Simulation summary

We ran PBE on ordered Mg0.5Zn0.5O (P4/mmm) (-1.6% uniaxial strain along [110]) and found that its lowest optical phonon frequency at Γ (imaginary shown as negative) is 171.7 cm^-1 and its mean clamped-ion dielectric constant is 4.288.
We ran PBE on Te (Pm-3m) (remark: doubtful) and found that its relative energy E_rel (reference: C2/m structure) is -0.52 meV per atom.
We ran MACE-MPA-0 (machine-learned potential) on Sr2HfNbO6 (P4/mmm) (remark: without LO-TO splitting) and found that its highest optical phonon frequency at Γ is 689 cm^-1.
We ran GFN1-xTB (tight binding) on SiGe (P21/m) (-2% biaxial strain in the (001) plane) and found that its average volume per atom is 23 Å³/atom.
When Li2 Mg2 O5 Pb2 (P-3m1) (on the lattice of Li2Ba2Mg2O5) is calculated with revTPSS, the calculated band gap is 0.6 eV.
When Cd2 O6 Sn1 Ti1 (R3) (+2% biaxial strain in the (0001) plane) is calculated with r²SCAN, the lattice strain perpendicular to the (0001) planes is -2.030 %.
When K2MnS2 (Ibam) (+1.6% uniaxial strain along [100]) is calculated with MACE-MPA-0+D3(BJ) (machine-learned potential), the average volume per atom is 27 Å³/atom. In the lab, unstrained K2MnS2 (Ibam) shows a volume of 27.06 Å³/atom (diffraction).
We ran PBE+D3(BJ) on Br1 Mg2 P1 (R3m) and found that its ΔHf is -0.8 eV atom⁻¹.